First-principles data

According to PBEsol0, ordered W0.5Mo0.5S2 (space group P-6m2, No. 187) has a calculated minimum direct band gap of 2.869 eV. In the lab, W0.5Mo0.5S2 (alloy, P63/mmc) shows a smallest direct gap of 1.85 eV (photoluminescence).
According to DFT-PBEsol, C15 Co2Sc has a net magnetic moment μ of 0.45 μB/atom.
At the DFT-PBE level, TaC (space group P63/mmc, No. 194) (at 3 GPa) (remark: doubtful: it includes the strain energy of another functional's geometry) shows an enthalpy difference with respect to the B1 phase of 209.3 meV per atom.
According to DFT (LDA), Ge2Sb2O5 (space group P-3m1, No. 164) has a ΔH_f of -0.86 eV/atom.
At the DFT-PBE level, TaNbP2 (space group Imm2) (-1.2% biaxial strain in the (010) plane) shows a lattice parameter a of 3.293 Å, a length of lattice vector b of 3.382 Å, a cell length c of 11.29 Å, a ρ_calc of 8.872 g/cm^3, a nearest-neighbor distance averaged over all atoms of 2.523 Å and a smallest first-neighbour distance of tantalum of 2.531 Å.
At the DFT-r2SCAN level, ordered Sn0.25Si0.25Ge0.5O2 (space group C2/c, No. 15) shows a volume of 9.6 Å³ per atom.
At the DFT-PBEsol level, ordered KTa0.5Nb0.5O3 (space group P4/mmm, No. 123) ((110) biaxial strain, ε = +0.5%) shows a lattice strain Δd/d_0 of the (110) planes of -0.331 %.
According to MACE-MPA-0 (machine-learned potential), K2TeBr6 (space group Fm-3m, No. 225) (at 2 GPa) has a lowest zone-centre optic mode frequency (negative when imaginary) of -36.88 cm⁻¹.
At the PW91 level, Na2TaNbO6 (space group C2/c) (remark: doubtful: it includes the strain energy of another functional's geometry) shows a ΔH_f of -2.65 eV/atom.
At the GW (G0W0 from PBE) level, zinc-blende HfC shows a calculated band gap E_g of 0.55 eV.
According to DFT-PBEsol, ScAlN2 (space group P3m1) has a lowest zone-centre optic mode frequency (negative when imaginary) of 207.2 cm⁻¹ and a mean high-frequency relative permittivity of 5.936.
At the DFT-PBEsol level, ordered Ge0.5Si0.5O2 (space group Cmmm, No. 65) ([001] axis strained uniaxially by -1%) shows a lowest zone-centre optic mode frequency (negative when imaginary) of 171.1 cm⁻¹.
According to HSE06@PBE, SiPBr (space group Ima2, No. 46) ([001] axis strained uniaxially by +3%) has a calculated band gap E_g of 1.63 eV.
At the DFT-PBEsol level, InCr2 (space group I4/mmm, No. 139) shows a Θ_D (elastic) of 443.0 K.
At the DFT-PBE level, Ni2Sc (space group Fd-3m, No. 227) shows a volume of 13.8 Å³ per atom. Measurements on it find a volume of 13.72 Å³/atom (diffraction).
At the vdW-DF-cx level, MoF (space group Fm-3m, No. 225) (at 10 GPa) shows a density of states N(E) averaged over approximately E_F ± 0.2 eV of 1.473 states/eV per atom and an average band velocity magnitude at E_F of 3.572 10⁵ m/s.